Calculated properties

HSE06 gives orthorhombic perovskite BaTiO3 (+1.8% shear strain between [001] and [010]) a computed band gap of 3.79 eV. In the lab, unstrained BaTiO3 (P4mm) shows a band gap of 3.3 eV.
PET-MAD-S 1.6 (machine-learned potential) gives Cu5Pb (C2/m, No. 12) a lowest zone-center optical phonon frequency (negative if imaginary) of 79.80 cm^-1.
r2SCAN predicts that MgAg2TeSe4 (Imma, No. 74) (Imma order with 46% unlike pairs) has a volume of 22.4 Å³ per atom.
r2SCAN gives Fr2NiF5 (P4/mmm, No. 123) (on the lattice of Fr2PdF5) a maximum site-projected spin moment of 0.935 μ_B.
HSE06 gives tetragonal Mo2B a D(E) averaged from about 0.2 eV below to about 0.2 eV above EF of 0.466 states/eV per atom.
PBEsol predicts that HfMoW2Si4 (Pmmm, No. 47) has a volume of 14.8 Å³ per atom.
PBEsol gives Pb2HgS2Te (I-4m2, No. 119) a heat of formation of -0.16 eV atom⁻¹.
AM05 predicts that Cu2CdSnTe4 (I-42m, No. 121) has a computed band gap of 0.00 eV.
HSE06 predicts that Ta7In (Cmmm, No. 65) has a computed band gap of 0.00 eV.
r2SCAN gives Au3Cu4Si (P4/mmm, No. 123) (at 9 GPa) a volume of 13.3 Å³ per atom.
r2SCAN predicts that Mo3Si5Ge (C2, No. 5) has a volume of 13.6 Å³ per atom.
PET-OMAD-S (machine-learned potential) predicts that Pt2HgSn4 (R-3m) has a B0 of 83 GPa.
M06-SX predicts that α-Ga2O3 has an electron band mass of 0.25 m_0. In experiments on Ga2O3 (alpha (corundum, rhombohedral), R-3c), the electron mass is 0.297 m_e (film, in the basal plane, infrared ellipsometry).
PBE0@PBE predicts that Ca2ZrSnO6 (Pm) has a computed minimum direct energy gap of 5.508 eV.
r²SCAN+D3(BJ) gives H5PCl2 (Imm2, No. 44) (remark: doubtful) a hole effective mass mh* harmonically averaged over directions of 2.605 m_0.
LDA gives CuCN2 (P63/mmc, No. 194) a volume of 9.5 Å³ per atom. When CuCN2 (Cmcm) is measured, the volume is 10.86 Å³/atom (diffraction).
r²SCAN+rVV10 predicts that Ta3Al (P4/mmm, No. 123) has a volume of 17.3 Å³ per atom.
HSE06 gives MgZn3Hg2Te6 (C2) a mean distance between the zinc site and the 4 closest atoms of 2.676 Å.
rev-vdW-DF2 predicts that Hf2ZrSnS8 (P1, No. 1) (P1 order) has a hole effective mass mh* harmonically averaged over directions of 0.695 m_0 and a total-energy difference E − E(ordered C2/m) of 1.287 meV atom⁻¹.
rMS-RPBEl gives ZrS3 (Cmcm, No. 63) (at 4.5 GPa) an electron band mass of 0.75 m_0.
PBEsol+D3 predicts that AgCuS (Cmcm, No. 63) (-2% biaxial strain in the (001) plane) (remark: doubtful: it relaxed to a cell whose proportions differ from the given one's by over 8%) has a strain energy of 7.801 meV atom⁻¹ and an avg. in-plane stress (+ = tension) of -4.000 GPa.
PET-OMAD-S (machine-learned potential) predicts that In7P5As2 (I-4m2, No. 119) (+4.5% biaxial strain in the (100) plane, other dimensions held) has a strain energy of 43.39 meV atom⁻¹ and an avg. in-plane stress (+ = tension) of 5.347 GPa.
MACE-MPA-0 (machine-learned potential) predicts that MgNiGe2 (Cmcm, No. 63) has a volume of 17.1 Å³ per atom.
HSE06 predicts that Ga2B2N3As (P3m1) (remark: doubtful: it includes the strain energy of another functional's geometry) has a heat of formation of -0.18 eV atom⁻¹.
PBEsol predicts that Au2SnBi (P-3m1, No. 164) has a volume of 23.9 Å³ per atom.
HSE06 predicts that NaHf2Cl6 (P-31m, No. 162) has a computed band gap of 0.00 eV.
HSE06 gives Mg2YSbO6 (R3, No. 146) an a-axis lattice constant of 5.304 Å, a lattice constant c of 14.33 Å, a D_calc of 5.069 g/cm3, an average nearest-neighbor distance ⟨dNN⟩ of 2.023 Å, a shortest Mg–neighbor distance in the first coordination shell of 2.018 Å and a first-shell Mg bond distance (max.) of 2.228 Å.
r2SCAN gives Sr2BiAsO2Te3 (Cm, No. 8) (on the lattice of Sr2BiSbO2Te3) an electron band mass of 0.30 m_0.
LDA gives CrAl (Fd-3m, No. 227) (-1.5% biaxial strain in the (110) plane) a magnetic moment of 0.00 Bohr magnetons per atom.
PET-OMat-S (machine-learned potential) gives YCu2Sb (P63/mmc, No. 194) a heat of formation of -0.47 eV atom⁻¹.
r2SCAN gives La3AsS3 (P21/m, No. 11) (+1.6% uniaxial strain along [001]) a computed band gap of 0.65 eV.
WC predicts that NiAu2 (C2/m) (at 16 GPa) has a magnetic moment of 0.08 Bohr magnetons per atom.